{"compound": "(010)-oriented orthorhombic tantalum pentoxide surface", "space_group": "No. 59", "system": "19.7 Å thick film", "method": "DFT-LDA", "IP [eV]": 6.0}
{"compound": "2H-tungsten ditelluride", "system": "two-dimensional crystal, 2-layer", "method": "rVV10", "IP [eV]": 4.7}
{"compound": "(112̄0)-oriented wurtzite indium nitride surface", "space_group": "No. 186", "system": "9.0 Å thick film", "method": "DFT (r2SCAN)", "IP [eV]": 5.4}
{"compound": "Ag2O", "system": "(111) film, about 8 Å thick", "method": "DFT-LDA", "IP [eV]": 5.4}
{"compound": "rhombohedral molybdenum disulfide", "system": "two-dimensional crystal, 2-layer", "expt.": "MoS2 (2H monolayer, P63/mmc): ionisation energy 6.02 eV (monolayer, UPS)", "method": "DFT-LDA", "remark": "doubtful", "IP [eV]": 5.6}
{"compound": "(112̄0)-oriented ilmenite cadmium metastannate surface", "space_group": "No. 148", "system": "11.0 Å thick film", "method": "DFT (PBEsol)", "IP [eV]": 6.9}
{"compound": "(112̄0)-oriented trigonal Ca₂ClSb surface", "space_group": "No. 156", "system": "9.2 Å thick film", "method": "DFT (PBEsol)", "IP [eV]": 4.1}
{"compound": "(112̄0)-oriented trigonal ordered In₀.₅Al₀.₅N surface", "space_group": "No. 156", "system": "10.0 Å thick film", "method": "HSE06@PBE", "IP [eV]": 6.0}
{"compound": "(010)-oriented orthorhombic Al₂GaSb₃ surface", "space_group": "No. 44", "system": "19.8 Å thick film", "method": "HSE06@PBE", "IP [eV]": 5.0}
{"compound": "ordered As₂Se₁.₅S₁.₅", "system": "two-dimensional crystal", "method": "DFT-LDA", "remark": "doubtful: it relaxed to a cell whose proportions differ from the given one's by over 8%", "IP [eV]": 5.3}
{"compound": "(100)-oriented rutile hafnium oxide surface", "space_group": "No. 136", "system": "9.7 Å thick film", "method": "HSE06@PBE", "IP [eV]": 9.0}
{"compound": "zinc-blende CuCl", "space_group": "F-43m", "system": "(110) surface, 9.4 Å film", "method": "hybrid DFT (HSE06)", "IP [eV]": 6.4}
{"compound": "(100)-oriented α-cristobalite silica surface", "system": "4.9 Å thick film", "expt.": "SiO2 (amorphous): ionisation energy 9.4 eV", "method": "DFT (PBE)", "IP [eV]": 8.5}
{"compound": "(112̄0)-oriented rhombohedral ordered CdSe₀.₅Te₀.₅ surface", "space_group": "No. 160", "system": "8.9 Å thick film", "method": "PBE+D3", "IP [eV]": 5.4}
{"compound": "Sn2Sb2Te5", "space_group": "Cm", "system": "(010) surface, 12.4 Å film", "method": "DFT (PBEsol)", "IP [eV]": 4.5}
{"compound": "hexagonal boron nitride", "space_group": "No. 187", "system": "two-dimensional crystal, 1 monolayer", "method": "SCAN", "IP [eV]": 6.1}